Computed values

Compound  Space group  System  Theory  Remark  Result  expt.
GaRh3CaGe  No. 187  -  HSE06 hybrid DFT  -  V/N 17.0 Å3/atom  -
HfNiGe  Pnma  -  PET-OMAD-S (machine-learned potential)  without LO-TO splitting  ω_max(Γ) 269 1/cm  -
B20 CoSi  No. 198  +3% uniaxial strain along [111]  MACE-MPA-0 (machine-learned potential)  without LO-TO splitting  ω_max(Γ) 407 1/cm  unstrained CoSi (B20 cubic, P213): highest zone-centre phonon = 423.4 cm⁻¹ (single crystal, 40 K, inelastic neutron scattering)
ordered WTiS3.5Se0.5  No. 156  +3% biaxial strain in the (0001) plane, other dimensions held  DFT-LDA  -  D(E) averaged from about 0.4 eV below to about 0.4 eV above EF 0.331 states/eV per atom  -